Computed values

wurtzite MgSe in P63mc, +2.25% uniaxial strain along [1-100]; r²SCAN; mean transverse strain -0.769 %
NiAs-type chromium(II) selenide in P6_3/mmc; LDA (VWN) (remark: not the ground state); net magnetic moment 1.88 μB per atom
Mg5Sn3Se8 in R-3m; HSE06; mean electron effective mass 0.21 electron masses
SrPdRuGe2 in I-4m2; r²SCAN; density 7.541 g/cm³; mean distance to the nearest neighbour 2.638 Å; lattice constant a 4.205 Å; lattice constant c 10.97 Å; mean distance from the Pd site to its 4 nearest neighbours 2.471 Å
ordered Mg0.5Cd0.25Zn0.25O in I-42m, ε_biax = +2.4% in the (001) plane; r²SCAN; lattice constant a 4.821 Å; lattice constant c 8.859 Å; density 4.683 g/cm³; mean distance to the nearest neighbour 2.009 Å; shortest distance from Cd to its first shell of neighbours 2.194 Å; longest distance from Cd to its first shell of neighbours 2.194 Å
MgZn4O5 in R-3m; GGA-PBEsol (remark: without LO-TO splitting); highest zone-center phonon frequency 586 cm⁻¹
Sr2OIBr in Ima2, -1.5% biaxial strain in the (100) plane; r²SCAN; volume 29.6 Å³ per atom
Sr2CuO2I in R-3m; GGA-PBEsol; static dielectric constant 8.1
YAuAgAl in Imm2; HISS; density of states within about 0.4 eV of the Fermi level 0.300 states/eV per atom
GaAl2Ge in R3m; HSE06 (remark: doubtful: it includes the strain energy of another functional's geometry); formation energy 0.11 eV per atom
Ba2TiMnSe6 in P-3m1, ε_biax = +0.75% in the (0001) plane; LDA (remark: not the ground state); theoretical band gap 0.00 eV
Cu2CdTiS2Se2 in Fmm2; r²SCAN; lowest optical phonon at the zone centre (negative if imaginary) 54.08 cm⁻¹
zirconium trisulfide (ZrS3) in P2_1/m, uniaxial strain ε = -3% along [010]; HISS+SOC; theoretical smallest direct gap 2.185 eV [experimental value: unstrained ZrS3 (ZrSe3 type, P21/m): smallest direct gap = 2.57 eV (single crystal, E perpendicular to b, optical absorption)]
cobalt digermanide (CoGe2) in Fm-3m; HSE06; lowest optical phonon at the zone centre (negative if imaginary) 182.3 cm⁻¹
Li3SbTe4 in I-42m; HSE06; theoretical smallest direct gap 1.685 eV
Ba3O2Te in P-3m1; MACE-MPA-0 (machine-learned potential); volume 27.9 Å³ per atom
Sn4TiS4Se6 in P3m1; PET-OMAD-S+D3(BJ) (machine-learned potential); lowest optical phonon at the zone centre (negative if imaginary) 18.47 cm⁻¹
Cs2LiInF6 in P-3m1, +1.5% shear strain between [11-20] and [0001]; HSE06; theoretical band gap 7.72 eV
BaRu2P2 in I4/mmm; r²SCAN; volume 19.9 Å³ per atom
double perovskite Sr2AlTaO6 in Fm-3m, -1.2% uniaxial strain along [001]; HSE06; volume 11.7 Å³ per atom
Mg3Sb2 in P-3m1, +1.5% uniaxial strain along [0001]; LDA; energy relative to the unstrained cell 1.264 meV/atom; uniaxial stress, positive in tension 1.058 GPa
TiNiSi in C2/m; SevenNet-0 (machine-learned potential); volume 13.4 Å³ per atom [experimental value: TiNiSi (Pnma): volume = 13.19 Å³/atom (diffraction)]
MoCuPt in I4mm; r²SCAN; density 13.98 g/cm³; mean distance to the nearest neighbour 2.668 Å; lattice constant a 2.736 Å; lattice constant c 11.25 Å; mean distance from the Cu site to its 12 nearest neighbours 2.691 Å
Pd2PtSn in P4/mmm; LAK; volume 17.2 Å³ per atom